Calculated properties

crystal, space group, functional, calculated energy band gap [eV], measured
Sc2NiIr, Fm-3m, r²SCAN, 0.00, -
rubidium lithium oxide (RbLiO), "P4/nmm, tetragonal", G0W0 with spin-orbit coupling, 4.12, -
Li3ThSnAs3, R-3m, HSEsol, 0.00, -
silver copper iodide (AgCu3I4), "Pmn21, orthorhombic", HSE06 with spin-orbit coupling, 2.30, -
mercury gallium sulfide (Hg3Ga2S6), "P21, monoclinic", DD-r2SCANH with spin-orbit coupling, 2.25, -
Hg3(HF)2(OH)3F3, "P21, monoclinic", HSE, 3.28, -
bismuth oxide (Bi2O3), "Pnma, orthorhombic", r2SCAN+D4, 3.15, Bi2O3 (phase not stated): band gap = 2.8 eV (n-type)
cesium ruthenium iridium oxide (CsRuIr2O6), "Cmcm, orthorhombic", r²SCAN, 0.00, -
gallium sulfide (Ga2S3), "I41md, tetragonal", r²SCAN, 3.07, Ga2S3 (Cc): band gap = 3.2 eV
rubidium lead chloride (RbPbCl3), "Pnma, orthorhombic", GGA-PBEsol, 2.48, -
Ti4Hg2C2N, "P-3m1, trigonal", r²SCAN, 0.00, -
LiMgCd2ZnInS6, P2/m, r2SCAN+rVV10, 2.02, -
Y8Bi7Te9, Pmm2, r2SCAN+rVV10, 0.00, -
molybdenum oxide (MoO3), "Cmcm, orthorhombic", HSE, 3.03, "MoO3 (orthorhombic layered, Pnma): band gap = 3.0 eV"
scandium niobium gallium carbide (Sc2NbGaC2), "P63/mmc, hexagonal", r²SCAN, 0.00, -
rubidium barium hafnium nitride (RbBaHf6N9), "P312, trigonal", r²SCAN, 1.77, -
hafnium tin oxide (Hf2SnO5), "Pca21, orthorhombic", HSE, 3.07, -
CaAl2Si2-type BaCd2As2, -, an optimally tuned hybrid with spin-orbit coupling, 0.87, "band gap = 0.73 eV (powder, photoluminescence)"
Ag3GeTe4, "I-42m, tetragonal", r2SCAN+rVV10, 0.00, -
Ca3Pd15Ag2, Cmmm, r²SCAN, 0.00, -
SrHg4TeS4, C2, HSE, 1.42, -
AgInP2O7, P21/c, HSE, 4.49, -
Sr3Cr2Ge3O12, Ia-3d, HSE, 4.81, -
CsBa6Ru3Os2O18, P-3m1, GGA-PBEsol, 0.00, -
Si3CO4, "Cmcm, orthorhombic", DD-RSH-CAM, 9.27, -
cesium lithium aluminum chloride (Cs2LiAlCl6), "Fm-3m, cubic", r²SCAN, 4.69, -
NiCu2Be2 intermetallic, "P4/mbm, tetragonal", r²SCAN, 0.00, -
potassium lanthanum oxide (KLaO2), "R-3m, rhombohedral", HSE, 5.22, -
strontium platinum titanium oxide (Sr4PtTi3O12), "P4/mnc, tetragonal", r²SCAN, 2.08, -
zinc beryllium oxide (ZnBeO2), "P41212, tetragonal", HSE, 4.59, -
In7SiCAs7S32, P1, HSE, 2.46, -
gold tantalum nitride (AuTaN2), "P-1, triclinic", r²SCAN, 0.76, -